When GdNbO4 in P2/c is calculated with PBEsol, the theoretical band gap is 3.17 eV. Measurements on GdNbO4 (monoclinic fergusonite, C2/c) find a band gap of 4.93 eV (powder, UV-vis diffuse reflectance).
When the (001) face of HfS2 (hafnium disulfide) in Fd-3m, #227 (7.7 Å thick film) is calculated with HSE06, the theoretical band gap is 1.64 eV. Experiment gives bulk HfS2 (phase not stated) a band gap of 2.0 eV (bulk).